Calculated properties

CuSiSO2 (Pmc21)
functional: r²SCAN+D3(BJ)
remark: doubtful: the cell and its end members may not have kept one structure
energy of mixing from CuSiO3 and CuSiS3 in the Pmma structure: 59.55 meV/atom

CrSnO₂ (P6₃/mmc, hexagonal), biaxially strained by +1.5% in the (11-20) plane
functional: PET-OMat-S (machine-learned potential)
remark: without LO-TO splitting
highest zone-center phonon frequency: 546 cm-1

ordered AlP₀.₇₅As₀.₂₅ (P-4m2, tetragonal), under uniaxial strain of -1.6% in the [100] direction
functional: OFR2
energy relative to the unstrained cell: 2.206 meV/atom
uniaxial stress, positive in tension: -2.033 GPa

nitrate of soda (NaNO₃) (R32, rhombohedral)
functional: HSE06+BSE
binding energy of the lowest direct exciton: 4.836 eV
energy of the lowest bright exciton: 4.673 eV

SiO2 (R32), at 10 GPa
functional: BKS (force field)
remark: doubtful: it relaxed to a cell whose proportions differ from the given one's by over 8%
volume: 13 Å³/atom
experiment: SiO2 (P3121) at ambient pressure: volume = 12.56 Å³/atom (diffraction)

TiCuAl₂ (P4/mmm, tetragonal)
functional: PET-OMAD-S (machine-learned potential)
elastic constant C44: 81.53 GPa
Poisson's ratio (Hill average): 0.261
longitudinal speed of sound in a polycrystal: 6.482 km/s
transverse speed of sound in a polycrystal: 3.685 km/s
elastic Debye temperature: 502.0 K

Cs₂MgPbTe₄ (I-42m, tetragonal)
functional: r2SCAN meta-GGA
calculated smallest direct gap: 0.938 eV

GaScGe₂O₇ (C2, monoclinic)
functional: r²SCAN+D3(BJ)
remark: doubtful
hole mass (harmonic mean over directions): 1.513 m_e